When FePd3Cu3Al (P-4m2) (+2.4% biaxial strain in the (001) plane, other dimensions held) is calculated with GGA-PBEsol, the theoretical band-gap energy is 0.0 eV.
When ReVS4 (P-3m1) is calculated with r²SCAN, the theoretical band-gap energy is 0.0 eV.
When the zirconium tantalum aluminum carbide Zr₃Ta₃Al₂C₄ (P3m1) is calculated with r2SCAN+rVV10+SOC, the theoretical band-gap energy is 0.0 eV.
We ran GLLB-SC on a two-dimensional crystal of ordered MoS₁.₅Se₀.₅ and found that its theoretical band-gap energy is 2.4 eV.
We ran HSE06@PBE on the cesium oxide Cs₂O (R3̄m) (uniaxial ε_[11̄00] = +3%, ε⊥ = 0) and found that its theoretical band-gap energy is 1.7 eV. Measurements on unstrained Cs2O (R-3m) find a band gap of 1.65 eV (powder, 4.2 K, optical absorption).
We ran HSEsol on a two-dimensional crystal of Sb₂Te₃ and found that its theoretical band-gap energy is 1.0 eV.
We ran DFT-LDA on ordered CdSe₀.₅Te₀.₅ (P3m1) (remark: doubtful: the gap is so narrow that the bands may be crossed or inverted) and found that its theoretical band-gap energy is 0.1 eV.
When LiSr₂LaTi₄O₁₂ (I4/mmm) is calculated with r2SCAN0, the theoretical band-gap energy is 4.6 eV.
When GeSi₂O₆ (C222) is calculated with PBE0@PBE, the theoretical band-gap energy is 7.3 eV.
We ran r²SCAN on orthorhombic Mo₂C ((001)-plane biaxial strain: +1%) and found that its theoretical band-gap energy is 0.0 eV. In experiments on unstrained Mo2C (alpha-Mo2C, orthorhombic, Pbcn), the band gap is 0 eV (a metal, no gap).
We ran HSE06@PBE on BiSbSe3 (Pnma) and found that its theoretical band-gap energy is 1.3 eV.
When GaAl2As3 (P3m1) (+1.5% biaxial strain in the (0001) plane) is calculated with HSE06@PBE, the theoretical band-gap energy is 1.5 eV.
We ran DFT-LDA on HfWTi2Si4 (Pm) (-3% biaxial strain in the (001) plane) and found that its theoretical band-gap energy is 0.0 eV.
When the strontium calcium fluoride SrCa₂F₆ (P3̄m1) ((0001)-plane biaxial strain: -3.6%) is calculated with HSE06@PBE, the theoretical band-gap energy is 9.4 eV.
We ran RPBE on Ge₂BiSb₃Te₈ (Cm) (at 4.5 GPa) and found that its theoretical band-gap energy is 0.0 eV.
When Sb₆SeTe₈ (Cm) is calculated with PBE+D3(BJ) (remark: doubtful: the gap is so narrow that the bands may be crossed or inverted), the theoretical band-gap energy is 0.1 eV.
When the barium lanthanum copper oxide BaLaCu₂O₆ (P4/mmm) is calculated with GGA-PBEsol, the theoretical band-gap energy is 0.0 eV.
We ran revPBE on Zr₃GeO₈ (Immm) (+2% [010] uniaxial strain) and found that its theoretical band-gap energy is 2.0 eV.
When Sc3Zn2CdGa3O12 (Cm) (-2% uniaxial strain along [010]) is calculated with AM05, the theoretical band-gap energy is 2.3 eV.
We ran HSE on the tin titanium iodide SnTiI₈ (P2) and found that its theoretical band-gap energy is 1.1 eV.
When the silver cadmium tin sulfide Ag₂CdSnS₄ (I4̄2m) is calculated with DFT-LDA (remark: doubtful: the gap is so narrow that the bands may be crossed or inverted), the theoretical band-gap energy is 0.1 eV.
We ran GGA-PBE on LaVZn₂ intermetallic (P4/mmm) (lattice parameters set to LaMnZn₂ values) and found that its theoretical band-gap energy is 0.0 eV.
We ran B3LYP on the tantalum telluride TaTe₄ (P4/mcc) and found that its theoretical band-gap energy is 0.0 eV. Experiment gives it a band gap of 0 eV (metallic, no gap).
When HfSi₇C₄Ge₄ (P3m1) is calculated with rev-vdW-DF2, the theoretical band-gap energy is 0.0 eV.